1. LiEuH3 [Pm-3m]: PBE maximum atomic magnetic moment μ_max 6.69 Bohr magnetons, net magnetization 1.59 T, abs((N_↑ − N_↓)/(N_↑ + N_↓)) at E_F 100 %, energy advantage of parallel spin alignment over the best alternative arrangement 32 meV per magnetic atom
2. Cr₂F₅ [C2/c]: r²SCAN maximum atomic magnetic moment μ_max 3.03 Bohr magnetons, net magnetization 0.00 T, energy advantage of parallel spin alignment over the best alternative arrangement -12 meV per magnetic atom [lab value: ordered moment = 2.66 μB (for Cr, 2 K, neutron powder diffraction)]